DFT results

According to r²SCAN+U, monoclinic iron orthotitanate (Fe<sub>2</sub>TiO<sub>4</sub>) (space group #15) has a net spin moment of 0.00 μB/atom. In the lab, Fe2TiO4 (spinel, Fd-3m) shows a saturation moment per atom of 0.0514 μB.

At the DFT-r2SCAN level, tetragonal SnHgK<sub>2</sub>Te<sub>4</sub> (space group #121) shows an E<sub>form</sub> of -0.70 eV per atom.

According to DFT-r2SCAN, orthorhombic PdMg<sub>2</sub>La (space group #63) has a volume of 23.8 Å3/atom.

According to DFT-r2SCAN, hexagonal Bi<sub>2</sub>Ti<sub>6</sub>P (space group #189) has a bulk modulus B of 116 GPa.

At the DFT-HSE06 level, pyrite-type cobalt phosphosulfide shows a calculated bandgap of 2.08 eV. When CoPS (pyrite-type derivative, tetragonal) is measured, the band gap is 0.4 eV (298 K).

At the DFT-r2SCAN level, tetragonal lead dioxide (PbO<sub>2</sub>) (space group #122) shows an E<sub>form</sub> of -0.59 eV per atom. In experiments on PbO2 (tetragonal, P42/mnm), the formation enthalpy is -276.6 kJ/mol, or -0.9556 eV/atom (293 K).

According to DFT-r2SCAN, hexagonal Pd<sub>4</sub>SrSi (space group #191) has a bulk modulus B of 113 GPa.

At the DFT-r2SCAN level, tetragonal CuFe (space group #123) shows a net spin moment of 1.45 μB/atom. Experimentally, CuFe (alloy, Fm-3m) has a saturation moment per atom of 1.162 μB (0 K, saturation magnetization).

At the DFT-r2SCAN level, tetragonal Fe<sub>5</sub>B<sub>3</sub> (space group #140) shows a bulk modulus B of 228 GPa.

At the DFT-r2SCAN level, Fe4Co (space group Cmmm) shows a crystal density of 8.15 g/cm3, an E<sub>compound</sub> − E<sub>competing</sub> phases of 6 meV/atom, a cohesive energy E<sub>c</sub> of 4.78 eV per atom and a N(E<sub>F</sub>) of 0.43 per eV per atom.

According to DFT-r2SCAN, hexagonal PtZr<sub>6</sub>Sb<sub>2</sub> (space group #189) has a volume of 22.0 Å3/atom.

At the DFT-r2SCAN level, orthorhombic Ga<sub>2</sub>Mn<sub>5</sub>B<sub>2</sub> (space group #64) shows a shear modulus of 78 GPa and a Young's modulus of 193 GPa.

According to DFT-HSE06, tetragonal LiRbS (space group #129) has a calculated minimum direct band gap of 3.91 eV and a calculated band gap including spin-orbit coupling of 3.80 eV.

According to r²SCAN+rVV10, rhombohedral Au<sub>3</sub>K<sub>3</sub>Sb<sub>2</sub> (space group #166) has a net spin moment of 0.00 μB/atom.

According to DFT-r2SCAN, orthorhombic Ni<sub>2</sub>Th (space group #65) has an E<sub>form</sub> of -0.37 eV per atom.

According to DFT-r2SCAN, monoclinic barium pyroborate (Ba<sub>2</sub>B<sub>2</sub>O<sub>5</sub>) (space group #14) has a volume of 15.9 Å3/atom.